Calculated properties

HfSi2 [P6422] by PET-OMat-S (machine-learned potential) => bulk modulus 131 GPa
Ti2HfVSi8 [C222] by PET-MAD-S 1.6 (machine-learned potential) => bulk modulus 136 GPa
α-mercury diiodide by MACE-MPA-0+D3(BJ) (machine-learned potential) => bulk modulus 9 GPa [lab value: bulk modulus 15.08 GPa (tetragonal, 293 K, adiabatic, Hill average from single-crystal constants, ultrasonic pulse)]
In3GaN2As2 [P-4m2] by PBEsol => bulk modulus 87 GPa
FeCoNiPt [P4/mmm] by EAM (force field) => bulk modulus 178 GPa
fcc iridium by CHGNet 0.3.0 (machine-learned potential) => bulk modulus 351 GPa [lab value: bulk modulus 383 GPa (fcc, powder, 300 K, diamond-anvil cell x-ray diffraction)]
molybdenum [Im-3m] by AM05 => bulk modulus 285 GPa [lab value: bulk modulus 261.2 GPa]
GaP [P63/mmc] by LDA => bulk modulus 45 GPa [lab value: GaP (cubic, F-43m): bulk modulus 89 GPa]
AlIn3O6 [R-3], R3 order with 12% unlike pairs by SevenNet-0 (machine-learned potential) => bulk modulus 164 GPa
B2NP [P-6m2] by GFN1-xTB (tight binding) (remark: doubtful: it relaxed to a cell whose proportions differ from the given one's by over 8%) => bulk modulus 107 GPa
Fe7Co6Ni [P2/m] by MEAM (force field) => bulk modulus 211 GPa
ScZrIr4 [F-43m] by PET-OMat-S (machine-learned potential) => bulk modulus 226 GPa
Ti3Pb2S2 [R-3m] by SevenNet-0 (machine-learned potential) => bulk modulus 70 GPa
CaCdBe6S8 [P-42m] by MACE-MPA-0 (machine-learned potential) => bulk modulus 71 GPa
BaCaHf2O6 [P4/mmm] by PBEsol => bulk modulus 170 GPa
fcc elemental iron by SevenNet-l3i5 (machine-learned potential) (remark: not the ground state) => bulk modulus 123 GPa [lab value: bulk modulus 127 GPa (fcc, zero-pressure term of linear pressure fit, synchrotron X-ray diffraction)]